First-principles data

PtS [P42/mmc], +3% biaxial strain in the (100) plane, other dimensions held
functional: GFN1-xTB (tight binding)
remark: without LO-TO splitting
maximum zone-center phonon frequency (no LO-TO splitting): 333 cm-1

Al2NP [P3m1]
functional: HSE06 hybrid DFT
calculated Eg: 0.18 eV

rhombohedral LaAlO3 [R-3c]
functional: PET-OMat-S (machine-learned potential)
θD^el: 628.0 K

ZrV2Nb2N5 [Imm2]
functional: DFT (PBE)
volume: 10.3 Å³/atom

NaYZr2O6 [Fm-3m]
functional: DFT (PBE)
bulk modulus K: 161 GPa

K2PNO6 [Pm]
functional: SevenNet-0 (machine-learned potential)
formation enthalpy: -1.56 eV/atom

Mg2Cu3O5 [Imm2]
functional: DFT (PBE)
highest spin moment of any atom: 0.660 Bohr magnetons

Li2PdGa [F-43m]
functional: DFT (PBE)
N(E) within ~0.2 eV of EF: 0.360 states/eV per atom
Fermi velocity averaged over the Fermi surface: 8.636 10⁵ m/s

CoNiSi2 [Pmn2_1]
functional: r2SCAN meta-GGA
calculated Eg: 0.00 eV

WAsBr [P-6m2]
functional: DFT (PBE)
N(E) within ~0.2 eV of EF: 0.749 states/eV per atom

ScB7N8 [Imm2]
functional: DFT-LDA
remark: doubtful: it includes the strain energy of another functional's geometry
formation enthalpy: -1.19 eV/atom

Cd3MgZn2O6 [P31m], under uniaxial strain of -1% in the [11-20] direction
functional: DFT (PBEsol)
remark: without LO-TO splitting
maximum zone-center phonon frequency (no LO-TO splitting): 544 cm-1

BaCaF2Cl2 [R-3m], at p = 2 GPa
functional: DFT (PBE)
volume: 23.2 Å³/atom

ZnHfO3 [R3c], +1% biaxial strain in the (11-20) plane
functional: DFT (PBE)
calculated minimum direct band gap: 3.322 eV

ordered GeS1.75Se0.25 [R3m]
functional: SevenNet-l3i5 (machine-learned potential)
formation enthalpy: -0.17 eV/atom

ordered W0.75Mo0.25S2 [Imm2], +0.75% equibiaxial strain in (010)
functional: PBE+D3(BJ)
lattice constant a: 3.176 Å
b-axis lattice constant: 24.17 Å
c: 5.502 Å
density ρ: 7.108 g/cc
average nearest-neighbor distance ⟨dNN⟩: 2.409 Å
min. S–1NN distance: 2.404 Å

SeS2 [C2], at p = 4 GPa
functional: PBE+D3(BJ)
longest center-to-vertex distance in the Se coordination polyhedron: 2.446 Å
change in cell volume: -15.79 %

B3Al2Sb5 [I-4m2], -1% equibiaxial strain in (001)
functional: DFT (PBE)
lattice constant a: 3.926 Å
c: 29.21 Å
density ρ: 5.127 g/cc
average nearest-neighbor distance ⟨dNN⟩: 2.398 Å
min. Al–1NN distance: 2.617 Å
longest center-to-vertex distance in the Al coordination polyhedron: 2.617 Å

Y2CdS4 thiospinel, +1.5% equibiaxial strain in (001)
functional: DFT (PBEsol)
volume: 24.9 Å³/atom

CoVSe4 [Cmmm]
functional: PW91
remark: without LO-TO splitting
maximum zone-center phonon frequency (no LO-TO splitting): 271 cm-1

MnTe [P6_3/mmc], -1.5% equibiaxial strain in (0001)
functional: r2SCAN meta-GGA
magnetization M: 0.00 μ_B/atom

rock-salt YSe [Fm-3m], -1% biaxial strain in the (001) plane
functional: DFT (PBEsol)
N(E) within ~0.2 eV of EF: 0.478 states/eV per atom
Fermi velocity averaged over the Fermi surface: 8.660 10⁵ m/s
strain-induced change in total energy: 3.780 meV per atom
average in-plane stress (σxx + σyy)/2 (tensile > 0): -2.504 GPa

Tl3SbTe3 [R3m]
functional: DFT (PBE)
lattice constant a: 11.14 Å
c: 7.394 Å
density ρ: 7.003 g/cc
average nearest-neighbor distance ⟨dNN⟩: 3.068 Å
min. Sb–1NN distance: 2.832 Å
longest center-to-vertex distance in the Sb coordination polyhedron: 2.832 Å

monoclinic HfO2
functional: DFT (PBE)
volume: 11.8 Å³/atom
expt.: volume 11.53 Å³/atom (diffraction)

K2SeBr6 [Fm-3m], under uniaxial strain of -1% in the [110] direction
functional: PBEsol+D3(BJ)
remark: doubtful
hole effective mass (harmonic mean over directions): 0.836 m_0

B2 MgAu [Pm-3m], -1.5% biaxial strain in the (111) plane
functional: EAM (force field)
strain-induced change in total energy: 5.770 meV per atom
average in-plane stress (σxx + σyy)/2 (tensile > 0): -3.300 GPa

Ge [Ia-3], -3% equibiaxial strain in (111)
functional: DFT (PBEsol)
N(E) within ~0.2 eV of EF: 0.214 states/eV per atom
strain-induced change in total energy: 16.64 meV per atom
average in-plane stress (σxx + σyy)/2 (tensile > 0): -4.290 GPa

ZrO2 [Fm-3m], at 16 GPa
functional: optB88-vdW
volume: 10.5 Å³/atom
expt.: ZrO2 (Fm-3m) at ambient pressure: volume 10.99 Å³/atom (diffraction)

TaNbTi2Si4 [Pmmm], at 2.5 GPa
functional: r2SCAN meta-GGA
N(E) within ~0.2 eV of EF: 0.481 states/eV per atom

ordered Ge0.25Si0.75O2 [C2], under uniaxial strain of -0.5% in the [010] direction
functional: GLLB-SC
calculated Eg: 8.30 eV

Ba2CuS3 [P-6]
functional: r2SCAN meta-GGA
formation enthalpy: -1.32 eV/atom

In3GaP4 [Cm]
functional: PET-MAD-S 1.6 (machine-learned potential)
volume: 24.3 Å³/atom